Computed values

DFT (LDA) run on diamond-cubic Ge [Fd-3m], Si substituting for Ge, 1 in 54 (remark: doubtful) finished: energy of substitution = 0.0 eV
revPBE run on zinc-blende SiGe [F-43m] finished: computed bandgap energy = 0.8 eV [experimental value: Si0.5Ge0.5 (alloy, amorphous): optical gap = 1.45 eV (film, hydrogenated a-Si,Ge:H, about 50 at.% Ge, glow discharge, Tauc plot)]
DFT-PBEsol run on GeSiO4 [C2] finished: cell volume per atom = 17 A^3/atom
DFT-PBE run on Pb3SSeTe [#156] (remark: doubtful) finished: hole effective mass (harmonic mean over directions) = 0.138 m0
DFT-PBEsol run on CoNiGeSi [#25] finished: near-Fermi-level density of states (DOS, window half-width ≈ 0.4 eV) = 0.537 states/eV per atom
DFT-PBE run on ordered Cd0.8Zn0.2Te [#8], Sb_Te center (site 5 of 5), sublattice concentration 1/15 finished: computed widest DOS gap near the Fermi level E_F = 0.498 eV, computed energy separation between the highest filled and lowest empty states = 0.000 eV [experimental value: undoped Cd0.8Zn0.2Te (alloy, F-43m): band gap = 1.57 eV (300 K, optical transmission cut-on)]
DFT-PBE run on In3GaO6 [R3] (remark: doubtful: it includes the strain energy of another functional's geometry) finished: formation energy = -1.5 eV/atom
DFT-HSE06 run on SrLa2S2Se2 [Cc] finished: computed widest DOS gap near the Fermi level E_F = 2.828 eV, computed energy separation between the highest filled and lowest empty states = 2.828 eV
DFT-r2SCAN run on Mg2SSe [R3m], (11-20) surface, 10.1 Å film finished: E_vac − E_CBM = 2.8 eV
MACE-MPA-0+D3(BJ) (machine-learned potential) run on MgCdZnO3 [#156], V_O⁰ center (next to 1 Mg and 3 Zn), 24 atoms per supercell, pure elements as reference finished: formation energy = 5.0 eV
DFT-PBEsol run on CsCl-type NiMn, (110) surface, 4.1 Å thin film finished: net magnetic moment μ = 2.2 Bohr magnetons per atom
DFT-PBEsol run on ordered Sn0.2Ge0.2Si0.6 [#160], V_Si⁰ center (site 5 of 6), 30 atoms per supercell, pure elements as reference finished: formation energy = 3.1 eV